First-principles data

Q: What does derived from displacements and Berry phases for the dielectric response (r²SCAN) give for YWMoO6 (P312)?
A: The lowest polar phonon frequency is 109 cm^-1.

Q: What does r2SCAN give for the CdNiMn2O6 (0001) surface (R3)?
A: The surface energy γ is 0.8 J/m².

Q: What does r²SCANh give for ZnAs2 (Pna21)?
A: The enthalpy of formation is -0.2 eV per atom.
Experiment gives ZnAs2 (P21/c) a formation enthalpy of -10 kcal/mol (298 K).

Task: estimate the r2SCAN result for ordered Hf0.5Zr2.5N4 (R-3m).
Answer: shear modulus 92 GPa and Young's modulus 242 GPa

Task: estimate the r2SCAN result for the Ba2Si3Te2O12 (110) surface (Fdd2) (remark: may be polar).
Answer: surface energy γ 0.9 J/m²

Q: What does r²SCAN+rVV10 give for α-PbO (P4/nmm)?
A: The V/N is 20 A^3/atom.
In the lab, PbO (P4/nmm) shows a volume of 19.65 Å³/atom (30 K, diffraction).

Q: What does r2SCAN give for NaPtH3 (Cmcm)?
A: The V/N is 10 A^3/atom.

Task: estimate the r2SCAN result for Tl2GaTi(AsO4)3 (P213).
Answer: V/N 14 A^3/atom

Task: estimate the r2SCAN result for BeAlSiO3N (P21/m).
Answer: shear modulus 92 GPa and Young's modulus 238 GPa

Task: estimate the Boltzmann equation in PET-MAD, on a structure that the potential relaxed and DFT didn't result for MgAl2SiN4 (Pmn21) (temperature: 300).
Answer: directionally averaged lattice contribution to the thermal conductivity at 300 K (MLFF + BTE) 92.77 W m-1 K-1, lattice thermal conductivity along the most conductive direction at 300 K from the Boltzmann transport equation with a machine-learned potential 95.20 W m-1 K-1, lattice thermal conductivity along the least conductive direction at 300 K (BTE, machine-learned potential) 88.43 W m-1 K-1, ratio of maximum to minimum directional lattice thermal conductivity at 300 K from the Boltzmann transport equation with a machine learning interatomic potential 1.08, directionally averaged lattice thermal conductivity κ_L of the isotopically pure crystal at 300 K from the phonon BTE with an ML potential 96.64 W m-1 K-1 and phonon ⟨Γ/ω⟩ at 300 K (MLIP, BTE) 0.31 %

Q: What does r2SCAN give for ordered Cd0.4Zn0.6In0.2Ga0.8AsS (Pm)?
A: The bulk modulus is 68 GPa.

Q: What does r²SCAN+U give for CuNi4O5 (C2/m)?
A: The shear modulus is 89 GPa and the Young's modulus is 233 GPa.

Task: estimate the Boltzmann equation in r²SCAN result for BeSiN2 (Pmc21) (temperature: 300, grain: 20).
Answer: BTE-calculated mean phonon thermal conductivity κ_ph at 300 K using the r²SCAN functional 195.37 W m-1 K-1, lowest directional κ_L at 300 K (r2SCAN, phonon BTE) 141.76 W m-1 K-1, r2SCAN Boltzmann-transport lattice thermal conductivity anisotropy (highest/lowest direction) at 300 K 1.94, r2SCAN BTE mode-averaged phonon linewidth normalized by frequency at 300 K 0.15 %, relative coherence contribution to the lattice thermal conductivity at 300 K (BTE, r2SCAN) 0.05 % and average lattice thermal conductivity at 300 K for a grain size of 20 nm (r2SCAN) 29.8 W m-1 K-1

Q: What does r²SCAN+rVV10 give for TbPbSn2 (P4/mmm)?
A: The D_calc is 9.45 g/cm^3, the signed distance to the hull of all other phases (positive above) is 88 meV atom⁻¹ and the DOS at the Fermi level is 0.54 per eV per atom.

Q: What does r²SCAN, for the best-conducting or the mean polarisation give for HfNb2S9 (P21/m) (remark: above a zero of ε1 at 2.79 eV that is too damped to count)?
A: The lowest plasmon energy (best-conducting or mean polarization) is 21.08 eV.

Task: estimate the r2SCAN result for ZrAg2 (P6/mmm).
Answer: D_calc 9.13 g/cm^3, signed distance to the hull of all other phases (positive above) 19 meV atom⁻¹, cohesive energy E_c 3.87 eV per atom and DOS at the Fermi level 0.66 per eV per atom

Task: estimate the r²SCANh result for Mg2Ga2(CN2)5 (P-1).
Answer: magnetic moment per atom 0.0 Bohr magnetons per atom

Q: What does r2SCAN give for ordered Hf0.5Ti0.5O2 (P21/c)?
A: The bulk modulus is 206 GPa.
Measurements on Hf0.5Ti0.5O2 (columbite-type (alpha-PbO2), disordered cations, Pbcn) find a bulk modulus of 147 GPa (ceramic, 300 K, high-pressure x-ray diffraction).

Q: What does Boltzmann equation in r²SCAN give for ordered Hg0.5Zn0.5Te (Pna21)?
A: The relative coherence contribution to the lattice thermal conductivity at 300 K (BTE, r2SCAN) is 9.73 %, the r2SCAN Boltzmann-transport lattice thermal conductivity anisotropy (highest/lowest direction) at 300 K is 1.32, the lowest directional κ_L at 300 K (r2SCAN, phonon BTE) is 0.77 W m-1 K-1, the r2SCAN BTE mode-averaged phonon linewidth normalized by frequency at 300 K is 4.03 % and the BTE-calculated mean phonon thermal conductivity κ_ph at 300 K using the r²SCAN functional is 0.90 W m-1 K-1.

Task: estimate the HSE06, with r²SCAN's spin-orbit correction result for ordered Mg0.8Cd0.2S (I4/m) (wavelength: 248, thickness: 2000, diameter: 50, bias: 3, gap: HSE06, bands: semilocal).
Answer: computed absorber energy bandgap (E_g) in the photodiode 3.01 eV

Task: estimate the r2SCAN result for the Hf2Al3 (331) surface (Fdd2).
Answer: surface energy γ 2.0 J/m²

Q: What does r2SCAN give for BeSn(PO4)2 (C2)?
A: The bulk modulus is 83 GPa.

Task: estimate the r2SCAN result for ScRe2B4 (Immm).
Answer: bulk modulus 287 GPa

Task: estimate the r2SCAN result for ordered Zr2Mo2Ge0.5Si0.5C3 (P-6m2).
Answer: D_calc 7.41 g/cm^3, signed distance to the hull of all other phases (positive above) 56 meV atom⁻¹, cohesive energy E_c 6.78 eV per atom and DOS at the Fermi level 0.43 per eV per atom